Calculated properties

r2SCAN predicts that HfTi₃Fe₂Pd₃Sn₄ in P4₂mc (remark: the magnetic order is undecided) has a maximum local moment m_max of 2.51 Bohr magnetons, a magnetisation μ_0M of 0.15 T, an absolute DOS spin polarization at E_F of 43 % and an energy by which FM order is favored over the best competing order of 0.0 meV per magnetic atom. r2SCAN predicts that NiTi2V2N3 in P-3m1 (remark: the magnetic order is undecided) has a maximum local moment m_max of 0.39 Bohr magnetons, a magnetisation μ_0M of 0.18 T, an absolute DOS spin polarization at E_F of 21 % and an energy by which FM order is favored over the best competing order of 1 meV per magnetic atom. HSE06 predicts that yttrium osmium oxide (YOsO₄) in Pc has a maximum local moment m_max of 1.25 Bohr magnetons, a magnetisation μ_0M of 0.00 T and an energy by which FM order is favored over the best competing order of -162 meV per magnetic atom. r2SCAN+rVV10 predicts that Au₂SbO₃ in P1̄ (remark: the magnetic order is undecided) has a maximum local moment m_max of 0.30 Bohr magnetons, a magnetisation μ_0M of 0.01 T, an absolute DOS spin polarization at E_F of 26 % and an energy by which FM order is favored over the best competing order of 0.0 meV per magnetic atom. r2SCAN+rVV10 gives manganese scandium sulfide (Mn₂Sc₂S₅) in P4̄m2 a maximum local moment m_max of 4.21 Bohr magnetons, a magnetisation μ_0M of 0.00 T and an energy by which FM order is favored over the best competing order of -176 meV per magnetic atom. r2SCAN predicts that cadmium iron telluride (CdFe₂Te₄) in P2₁ has a maximum local moment m_max of 3.36 Bohr magnetons, a magnetisation μ_0M of 0.00 T and an energy by which FM order is favored over the best competing order of -281 meV per magnetic atom. r2SCAN gives the Fe-Ga-Al compound FeGaAl in I4mm a maximum local moment m_max of 1.36 Bohr magnetons, a magnetisation μ_0M of 0.00 T, an absolute DOS spin polarization at E_F of 0.00 % and an energy by which FM order is favored over the best competing order of -140 meV per magnetic atom. r2SCAN predicts that barium iridium oxide (BaIr₂O₅) in Imma has a maximum local moment m_max of 0.47 Bohr magnetons, a magnetisation μ_0M of 0.07 T, an absolute DOS spin polarization at E_F of 32 % and an energy by which FM order is favored over the best competing order of 11 meV per magnetic atom. r2SCAN predicts that lanthanum molybdenum oxide (La₃MoO₆) in P6₃/mcm has a maximum local moment m_max of 1.52 Bohr magnetons, a magnetisation μ_0M of 0.00 T and an energy by which FM order is favored over the best competing order of -16 meV per magnetic atom. r2SCAN predicts that Rb₃BaNi₂Ir₂O₁₂ in R3m (remark: the magnetic order is undecided) has a maximum local moment m_max of 1.78 Bohr magnetons, a magnetisation μ_0M of 0.30 T, an absolute DOS spin polarization at E_F of 100 % and an energy by which FM order is favored over the best competing order of 2 meV per magnetic atom. r2SCAN gives the Mn-Pt compound Mn₂Pt in Immm a maximum local moment m_max of 3.93 Bohr magnetons, a magnetisation μ_0M of 0.00 T, an absolute DOS spin polarization at E_F of 0.00 % and an energy by which FM order is favored over the best competing order of -316 meV per magnetic atom. r2SCAN gives Tm2FeC4 in Ibam (remark: 4f moments left out) a maximum local moment m_max of 0.48 Bohr magnetons, a magnetisation μ_0M of 0.00 T, an absolute DOS spin polarization at E_F of 0.00 % and an energy by which FM order is favored over the best competing order of -6 meV per magnetic atom. r2SCAN+U predicts that CrTiMoO6 in P-421m has a maximum local moment m_max of 2.41 Bohr magnetons, a magnetisation μ_0M of 0.00 T and an energy by which FM order is favored over the best competing order of -1 meV per magnetic atom. r2SCAN+rVV10 gives TcClF₃ in P1̄ a maximum local moment m_max of 1.50 Bohr magnetons, a magnetisation μ_0M of 0.00 T and an energy by which FM order is favored over the best competing order of -9.5 meV per magnetic atom. r2SCAN predicts that the Zr-Mo-Mn compound ZrMoMn in Imma has a maximum local moment m_max of 2.75 Bohr magnetons, a magnetisation μ_0M of 0.00 T, an absolute DOS spin polarization at E_F of 0.00 % and an energy by which FM order is favored over the best competing order of -74 meV per magnetic atom. r2SCAN predicts that the Ce-Mn-Ni compound CeMnNi₄ in F4̄3m has a maximum local moment m_max of 4.12 Bohr magnetons, a magnetisation μ_0M of 0.71 T, an absolute DOS spin polarization at E_F of 49 % and an energy by which FM order is favored over the best competing order of 100 meV per magnetic atom. Measurements on it find a net moment of 0.823 μB/atom (at 2 K, by magnetisation measurements). r2SCAN predicts that praseodymium yttrium chromium silicide (PrYCr₄Si₄) in P4/mmm (remark: 4f moments left out) has a maximum local moment m_max of 2.98 Bohr magnetons, a magnetisation μ_0M of 0.00 T, an absolute DOS spin polarization at E_F of 0.00 % and an energy by which FM order is favored over the best competing order of -309.8 meV per magnetic atom. r2SCAN predicts that ZnOs2O6 in P42/mnm has a maximum local moment m_max of 1.02 Bohr magnetons, a magnetisation μ_0M of 0.00 T and an energy by which FM order is favored over the best competing order of -93 meV per magnetic atom. r2SCAN+U predicts that La2TbTiO6 in Cmc21 (remark: 4f moments left out; the magnetic order is undecided) has a maximum local moment m_max of 0.58 Bohr magnetons, a magnetisation μ_0M of 0.08 T and an energy by which FM order is favored over the best competing order of 0.0 meV per magnetic atom. r2SCAN gives Mn2Co2Al3 in I4/mmm a maximum local moment m_max of 3.14 Bohr magnetons, a magnetisation μ_0M of 0.00 T, an absolute DOS spin polarization at E_F of 0.00 % and an energy by which FM order is favored over the best competing order of -40.8 meV per magnetic atom. HSE06 gives thallium ruthenium oxide (TlRuO₃) in R3̄ a maximum local moment m_max of 1.52 Bohr magnetons and a magnetisation μ_0M of 0.00 T. r2SCAN predicts that platinum gold oxide (PtAu₂O₅) in C2/m (remark: the magnetic order is undecided) has a maximum local moment m_max of 0.09 Bohr magnetons, a magnetisation μ_0M of 0.00 T, an absolute DOS spin polarization at E_F of 83 % and an energy by which FM order is favored over the best competing order of 4 meV per magnetic atom. r2SCAN predicts that Ba4Ni2O7 in C2/m (remark: the magnetic order is undecided) has a maximum local moment m_max of 1.04 Bohr magnetons, a magnetisation μ_0M of 0.12 T, an absolute DOS spin polarization at E_F of 47 % and an energy by which FM order is favored over the best competing order of 0.0 meV per magnetic atom. r2SCAN+U gives Mn₂Fe₄O₃(PO₄)₃ in C2/c a maximum local moment m_max of 4.16 Bohr magnetons, a magnetisation μ_0M of 0.00 T and an energy by which FM order is favored over the best competing order of -56 meV per magnetic atom.